DFT results

When the (001) facet of Ru$_{3}$Ga$_{4}$ [C2/m] (film thickness 9.6 Å) is calculated with DFT (PBEsol), the calculated E$_{gap}$ is 0.00 eV.
We ran PW91 on luzonite-type In$_{0.25}$Ga$_{0.75}$N and found that its calculated E$_{gap}$ is 0.85 eV. Experiment gives In0.25Ga0.75N (alloy, P63mc) a band gap of 2.55 eV (film, 105 nm, 295 K, optical transmission).